DFT results

PBEsol predicts that In6AlP7 in No. 119 has a calculated smallest direct gap of 0.835 eV.

MS-PBEl gives GaAl2N3 in No. 164 (P = 2 GPa) a calculated smallest direct gap of 4.407 eV. In the lab, GaAl2N3 (alloy, P63mc) shows a band gap of 4.87 eV (film, optical transmittance and reflectance).

DD-r²SCANH gives Ca3HgZn2Te6 in No. 156 a calculated smallest direct gap of 1.745 eV.

HSE06 predicts that TiSiC2 in No. 186 (-4.5% biaxial strain parallel to (10-10)) has a calculated smallest direct gap of 1.655 eV.

HSE06 gives SrV2O6 in No. 12 a calculated smallest direct gap of 4.151 eV.

r2SCAN predicts that Ba2LaO3F in No. 129 has a calculated smallest direct gap of 2.942 eV.

PBEsol gives Al5P3Sb2 in No. 44 a calculated smallest direct gap of 0.225 eV.

HISS gives In4AlSb5 in No. 160 a calculated smallest direct gap of 1.036 eV and a hole mass (harmonic mean over directions) of 0.121 m_e.

r²SCAN0 predicts that AlAs has a calculated smallest direct gap of 3.859 eV. Experimentally, AlAs (F-43m) has a smallest direct gap of 3.02 eV (zincblende, 300 K, earlier measurement quoted from literature).

B1WC gives In2Al2P3Sb in Cm a calculated smallest direct gap of 1.440 eV.

HISS gives Mg3SnSe4 in No. 121 a calculated smallest direct gap of 2.468 eV.

HSE06 gives Cs2PdH3Cl in No. 38 a calculated smallest direct gap of 3.574 eV.

HSE06 predicts that Mg4ZnO5 in No. 139 has a calculated smallest direct gap of 5.487 eV.

PBEsol gives SrHfIrAl in No. 216 a calculated smallest direct gap of 1.258 eV.

HISS gives HfSe3 in No. 11 (+1.5% strain along [010], no Poisson relaxation) a calculated smallest direct gap of 1.811 eV.

r2SCAN gives BaSi6N8O in No. 44 (P = 9 GPa) a calculated smallest direct gap of 4.984 eV.